Calculated properties

When interstitial Ru in Hf2AlN MAX phase is calculated with r2SCAN, the lattice volume expansion due to a single ruthenium interstitial is 8.6 Å^3 and the Ru-induced change in net cell magnetic moment (one atom added) is 0.00 μ_B.

In the lab, ZnTiO3 (R-3) shows a formation enthalpy of -309.1 kcal/mol (298 K). When LiNbO3-type ZnTiO3 in R3c is calculated with r2SCANh, the formation energy is -2.67 eV/atom.

When Pt3Bi4Te2 in P31m is calculated with optB86b-vdW, the formation energy is -0.27 eV/atom.

When ilmenite-type ZnSnO3 is calculated with DD-RSH-CAM with spin-orbit coupling, the calculated smallest vertical gap relative to the band gap E_g, both from DD-RSH-CAM is 0.08 eV.

We ran r2SCAN on NbNi5Cu2 in I4/mmm and found that its formation energy is -0.11 eV/atom.

When FeCoP in Pnma is calculated with revTPSS, the ρ_calc is 7.74 g cm⁻³ and the D(E_F) is 0.21 per eV per atom.

When VMn3P4 in Pm is calculated with r2SCAN, the bulk modulus K is 48 GPa.

We ran DD-r2SCANH with spin-orbit coupling on In2Se3 in P-3m1 and found that its DD-r2SCANH minimum direct gap minus fundamental gap is 0.54 eV.

We ran r2SCAN+rVV10 on Ga2GeS in I-42d and found that its ρ_calc is 4.65 g cm⁻³, its formation energy with respect to competing phases is 14 meV atom⁻¹ and its crystal binding energy relative to isolated atoms is 3.67 eV/atom.

We ran a hydrogen-like model (on r2SCAN's band mass) on a Sc atom occupying a Pd lattice site in vysotskite (PdS) in P42/m (remark: a hydrogen-like estimate) and found that its depth of the donor charge transition level from the CBM is 0.02 eV and its depth of the defect's deepest level from the nearer band edge is 0.02 eV.

When In2AlN3 in Imm2 is calculated with HSE06, the calculated bandgap energy is 1.63 eV.

In the lab, Si3N4 (P31c) shows an optical gap of 5.6 eV (powder, diffuse reflectance edge). We ran HSE06 on alpha-Si3N4 and found that its calculated minimum vertical gap between the valence and conduction bands is 6.20 eV.

When the (110) surface of MgNi2P in Pnma (no spin) is calculated with r2SCAN, the work function is 4.39 eV.

When the (001) facet of Ba8Sr8HfTi15O48 in I4mm is calculated with r2SCAN (remark: may be polar), the surface energy σ is 1.24 J m-2.

When Zn15Sn16BSb32 in P-4 is calculated with HSEsol, the ρ_calc is 5.74 g cm⁻³ and the formation energy with respect to competing phases is 33 meV atom⁻¹.

When the (110) facet of Sr2CaAlO4F in Ima2 is calculated with r2SCAN, the surface energy σ is 1.00 J m-2.